Simulation summary

When orthorhombic SrCuO₂ is calculated with HSE (remark: doubtful: it includes the strain energy of another functional's geometry), the formation energy is -1.67 eV per atom. We ran LDA on UCo₄Sn (space group F4̄3m, cubic) (remark: doubtful: it includes the strain energy of another functional's geometry) and found that its formation energy is -0.14 eV per atom. When MgPb₂SnSe₂S₂ (space group P2₁/m, monoclinic) (periodic 2/2 multilayer) is calculated with r²SCAN, the formation energy is -0.79 eV per atom. We ran PET-OMat-S (machine-learned potential) on Nb₂IrPtSi₂ (space group P2₁/c, monoclinic) (periodic 2/2 multilayer) and found that its formation energy is -0.85 eV per atom. We ran PET-OMat-S (machine-learned potential) on TaWRu₄In₂ (space group P3̄m1, trigonal) (periodic 3/3 multilayer) and found that its formation energy is -0.08 eV per atom. We ran PET-OMAD-S (machine-learned potential) on Cs₂Pb₂AsP (space group R3m, rhombohedral) (periodic 2/2 multilayer) and found that its formation energy is -0.31 eV per atom. We ran r²SCAN on Ag3Sn (space group Imm2) and found that its formation energy is 0.06 eV per atom. Experiment gives Ag3Sn (Pmmn) a formation enthalpy of -18.76 kJ/mol (298.15 K, solid-state EMF at 327-427 K). We ran HSE on La₂NiPtGe₄ (space group C2/m, monoclinic) (periodic 2/2 multilayer) and found that its formation energy is -0.95 eV per atom. When CaPdAlGe (space group R3m, rhombohedral) is calculated with r²SCAN, the formation energy is -0.66 eV per atom. When TaNbMn₂Fe₂ (space group Imm2, orthorhombic) (periodic 1/1 multilayer) is calculated with GGA-PBEsol, the formation energy is -0.23 eV per atom. When ScHf₂P (space group Cmcm, orthorhombic) is calculated with SevenNet-l3i5 (machine-learned potential), the formation energy is -0.79 eV per atom. When Sn2MoWO8 (space group Pmm2) (2 + 2 superlattice) is calculated with r²SCAN (remark: doubtful: the cells may be in different spin or electronic states, so their differences needn't come from the stated change), the formation energy is -1.84 eV per atom. When Mo₃WTe₄Se₄ (space group Pm, monoclinic) is calculated with rev-vdW-DF2, the formation energy is -0.40 eV per atom. When Na₂SrSeS (space group P3̄m1, trigonal) (periodic 2/2 multilayer) is calculated with r²SCAN, the formation energy is -1.71 eV per atom. We ran RPA@r2SCAN on NbSeSH (space group R3m, rhombohedral) (periodic 1/1 multilayer) and found that its formation energy is -0.90 eV per atom. We ran LDA on 1T-PtSe₂ (space group P3̄m1, trigonal) (remark: doubtful: it relaxed to a cell whose proportions differ from the given one's by over 8%) and found that its formation energy is -0.42 eV per atom. When IrRhGe2 (space group P21/c) (2 + 2 superlattice) is calculated with GGA-PBEsol, the formation energy is -0.46 eV per atom. We ran TM on Cs₂SnGeCl₂Br₄ (space group Cm, monoclinic) (periodic 1/1 multilayer) (remark: doubtful: it includes the strain energy of another functional's geometry) and found that its formation energy is -1.41 eV per atom. When CeAuGe (space group P6₃mc, hexagonal) is calculated with GGA-PBEsol, the formation energy is -0.73 eV per atom. We ran GGA-PBEsol on CsGdSe₂ (space group R3̄m, rhombohedral) and found that its formation energy is -1.75 eV per atom. We ran GGA-PBEsol on FeNi2 (space group P-3m1) and found that its formation energy is -0.01 eV per atom. We ran PET-OMat-S (machine-learned potential) on Zr₂Mn₂GaGeC₂ (space group P3m1, trigonal) (periodic 2/2 multilayer) and found that its formation energy is -0.40 eV per atom. When IrTeF (space group P3m1, trigonal) is calculated with LDA (remark: doubtful: it includes the strain energy of another functional's geometry), the formation energy is -0.59 eV per atom. We ran r²SCAN on AgCu₂ (space group Cmcm, orthorhombic) (remark: doubtful: it includes the strain energy of another functional's geometry) and found that its formation energy is 0.11 eV per atom. We ran GGA-PBEsol on NdReGe (space group P4/nmm, tetragonal) and found that its formation energy is -0.31 eV per atom. We ran r²SCAN on MoWPt4Co2 (space group Amm2) (1 + 1 superlattice) (remark: doubtful: it includes the strain energy of another functional's geometry) and found that its formation energy is -0.15 eV per atom. When Ta₄MoWFe₂ (space group P4/mmm, tetragonal) (periodic 2/2 multilayer) is calculated with r²SCAN (remark: doubtful), the formation energy is -0.07 eV per atom. We ran LDA on HfMn₂As₂ (space group I4/mmm, tetragonal) (remark: doubtful: it includes the strain energy of another functional's geometry) and found that its formation energy is -0.33 eV per atom. We ran r2SCAN-L on MnAlB (space group C2/m, monoclinic) (remark: doubtful: it includes the strain energy of another functional's geometry) and found that its formation energy is -0.30 eV per atom. When PdAuSn₈ (space group C222, orthorhombic) (periodic 1/1 multilayer) is calculated with AM05 (remark: doubtful: it includes the strain energy of another functional's geometry), the formation energy is -0.18 eV per atom. When HfIrSi (space group Pnma) is calculated with PET-OMAD-S (machine-learned potential), the formation energy is -1.13 eV per atom. We ran r²SCAN on PdPtTe₂ (space group P3̄m1, trigonal) (periodic 3/3 multilayer) and found that its formation energy is -0.28 eV per atom.